{"formula": "YSbV2O8", "sg": "I-4m2", "xc": "r²SCAN+D3(BJ)-ATM", "hole effective mass m_h* harmonically averaged over directions [m_0]": 1.682}
{"formula": "NiGe", "sg": "P4/nmm", "experiment": "NiGe (Pnma): volume = 13.40 Å³/atom (diffraction)", "xc": "mBEEF", "atomic volume [Å3/atom]": 13}
{"formula": "PbMg4SeTe4", "sg": "I4/mmm", "xc": "DFT (PBEsol)", "remark": "without LO-TO splitting", "highest phonon wavenumber at q = 0 (without LO–TO splitting) [cm⁻¹]": 216}
{"formula": "NaLiZnSe2", "sg": "P3m1", "xc": "DFT (PBEsol)", "C13 [GPa]": 17.63, "C33 [GPa]": 52.54, "C44 [GPa]": 16.79, "Poisson's ratio ν_H in the Hill approximation": 0.264, "longitudinal wave speed c_L in a polycrystal [km s⁻¹]": 3.918, "polycrystalline transverse sound velocity [km s⁻¹]": 2.219}
{"formula": "Zr3TiO", "sg": "Pm-3m", "xc": "SCAN+rVV10", "mean density of states in a window of roughly ±0.2 eV centred on E_F [states/eV per atom]": 0.796}
{"formula": "Y2Ni6B", "sg": "Fm-3m", "xc": "SevenNet-l3i5 (machine-learned potential)", "ΔE_f [eV per atom]": -0.4}
{"formula": "MgSiN2", "sg": "I-42d", "case": "at 15 GPa", "xc": "DFT (r2SCAN)", "lowest zone-centre optic mode frequency (negative when imaginary) [cm⁻¹]": 317.1, "mean clamped-ion dielectric constant": 4.089, "directionally averaged long-wavelength refractive index": 2.022, "extraordinary minus ordinary refractive index": 0.073}
{"formula": "Al6PAs3Sb2", "sg": "P-4m2", "xc": "DFT (PBEsol)", "remark": "without LO-TO splitting", "highest phonon wavenumber at q = 0 (without LO–TO splitting) [cm⁻¹]": 404}
{"formula": "HfSiGe2O8", "sg": "Cmm2", "xc": "PET-MAD-S 1.6 (machine-learned potential)", "atomic volume [Å3/atom]": 10}
{"formula": "Zn6S5Te", "sg": "Cm", "case": "ε_[010] = -1%, uniaxial", "xc": "Stillinger-Weber (force field)", "atomic volume [Å3/atom]": 21}
{"formula": "CuAlSe2", "sg": "P42/m", "case": "+2.25% biaxial strain parallel to (001)", "xc": "r²SCAN+rVV10", "strain energy [meV per atom]": 2.778, "average in-plane stress (σ_xx + σ_yy)/2 (tensile > 0) [GPa]": 0.726}
{"formula": "BiInSb2Te6", "sg": "Imm2", "xc": "DFT (r2SCAN)", "ΔE_f [eV per atom]": -0.1}
{"formula": "GeO", "sg": "Fm-3m", "xc": "DFT (PBEsol)", "atomic volume [Å3/atom]": 13}
{"formula": "Mg2ScAu", "sg": "F-43m", "xc": "AM05+SOC", "ΔE_f [eV per atom]": -0.4}
{"formula": "CaLaGaSi", "sg": "Amm2", "xc": "PET-MAD-S 1.6 (machine-learned potential)", "Voigt–Reuss–Hill shear modulus [GPa]": 33.46, "VRH-averaged elastic modulus E [GPa]": 82.40, "Poisson's ratio ν_H in the Hill approximation": 0.231, "longitudinal wave speed c_L in a polycrystal [km s⁻¹]": 4.658, "polycrystalline transverse sound velocity [km s⁻¹]": 2.755, "elastic-constant Debye temperature T_D [K]": 306.4}
{"formula": "La4BiSbO4", "sg": "Cmmm", "xc": "SevenNet-l3i5 (machine-learned potential)", "polycrystalline transverse sound velocity [km s⁻¹]": 1.813, "elastic-constant Debye temperature T_D [K]": 211.5}